Calculated properties

Formula & Symmetry & Case & Method & Remark & Result & experiment \\
\hline
Cd$_4$ZnHgSSe$_5$ & P1 & - & r2SCAN & - & effective mass of electrons 0.09 m₀ & - \\
NiFe(10$\bar{1}$0) surface & R$\bar{3}$m & 5.0 Å thick & PBEsol & - & average nearest-neighbour interatomic distance 2.414 angstrom; slab thickness between the outermost nuclei 4.160 angstrom; shortest interatomic distance d$_{min}$ 2.394 angstrom & - \\
Ti$_5$C$_2$N$_3$ & Immm & - & MACE-MPA-0 (machine-learned potential) & - & ΔH$_f$ -1.5 eV per atom & - \\
TiVO$_4$(100) surface & Cmmm & 12.9 Å thick & r2SCAN & - & magnetic moment per atom 0.2 μB per atom & - \\
In$_3$Al$_6$CN$_8$ & P1 & middle impurity pair & r²SCAN+D4 & doubtful: it includes the strain energy of another functional's geometry & pair binding energy (negative = bound) -0.226 eV & - \\
Li$_2$MgZrO$_4$(100) surface & I$\bar{4}$m2 & 4.2 Å thick & HSE06 & - & CBM depth below vacuum 1.2 eV & - \\
ZrBeSi(11$\bar{2}$0) surface & P6$_3$/mmc & 5.6 Å thick & WC & doubtful: it includes the strain energy of another functional's geometry & γ$_{surf}$ 2.5 J m-2 & - \\
Pt & Fm$\bar{3}$m & - & PET-OMAD-S (machine-learned potential) & - & modulus of rigidity (Hill average) 39.67 GPa; VRH Young's modulus 113.3 GPa; elastic constant C$_{11}$ 296.9 GPa; elastic constant C$_{12}$ 246.9 GPa; elastic constant C$_{44}$ 54.09 GPa; ν$_H$ 0.428 & shear modulus 64.1 GPa, Young's modulus 168 GPa (293 K), C11 348.7 GPa (single crystal, 300 K, inelastic X-ray scattering), C12 250.7 GPa (cubic, single crystal), C44 76.5 GPa (single crystal, 300 K), Poisson's ratio 0.38 (polycrystal, 295 K) \\
rock-salt PbTe(001) surface & - & 19.3 Å thick & HSE06 & - & ionization energy 4.9 eV & PbTe (Fm-3m): ionisation energy 5 eV (photoemission threshold) \\
Nb$_3$HfO$_8$ & Immm & nitrogen dopant on an oxygen site (site 3 of 5), sublattice concentration 1/16 & PBEsol & - & DOS near E$_F$ (about ±0.4 eV) 0.232 states/eV per atom & - \\
K$_2$Te & Fm$\bar{3}$m & antimony dopant on a tellurium site, sublattice concentration 1/8 & MACE-MPA-0 (machine-learned potential) & - & substitutional energy 2.2 eV & - \\
Hf$_2$ZrCN & R3m & - & r2SCAN & - & length of lattice vector a 3.274 angstrom; lattice parameter c 23.78 angstrom; crystal density 10.70 g/cm3; average nearest-neighbour interatomic distance 2.235 angstrom; shortest interatomic distance d$_{min}$ 2.183 angstrom & - \\